Calculated properties

Task: estimate the HSE result for TaI3Br2 (space group P63/mmc, No. 194).
Answer: calculated least direct gap 2.87 eV

Task: estimate the HSE result for CsBaLa3Sb2TeSeS (space group R3m, No. 160).
Answer: calculated band gap 0.8 eV

Q: What does r²SCAN give for CsRbTl2F6 (space group R3)?
A: The net magnetic moment is 0.0 μB per atom.

Q: What does r2SCAN+rVV10 give for Al(SeO3)Br·6H2O (space group R3c)?
A: The calculated band gap is 4.8 eV.

Task: estimate the r²SCAN result for SrCaCuH6 (space group F-43m, No. 216).
Answer: net magnetic moment 0.0 μB per atom

Task: estimate the r²SCAN result for CrVWO6 (space group P42nm, No. 102).
Answer: formation energy -2.5 eV per atom

Q: What does r²SCAN give for LiMn2O3 (space group Immm, No. 71)?
A: The volume is 9 Å³ per atom.

Q: What does r²SCAN give for Sc3FeAl3Si2 (space group P-62m, No. 189)?
A: The net magnetic moment is 0.0 μB per atom.

Q: What does r2SCAN+rVV10 give for CaPdBi (space group Pnma, No. 62)?
A: The density is 8.28 g/cm³, the energy above competing phases is -57 meV/atom, the cohesive energy is 3.89 eV/atom and the states at Fermi level is 0.47 per eV per atom.

Q: What does r²SCAN give for Fe3Rh4Sb (space group P4/mmm, No. 123)?
A: The volume is 15 Å³ per atom.

Q: What does r2SCAN+U give for VO (space group P63/mmc)?
A: The volume is 10 Å³ per atom.
Experiment gives VO (Fm-3m) a volume of 8.57 Å³/atom (diffraction).

Task: estimate the r2SCAN+rVV10 result for Sr3NCl3 (space group Pm-3m, No. 221).
Answer: volume 26 Å³ per atom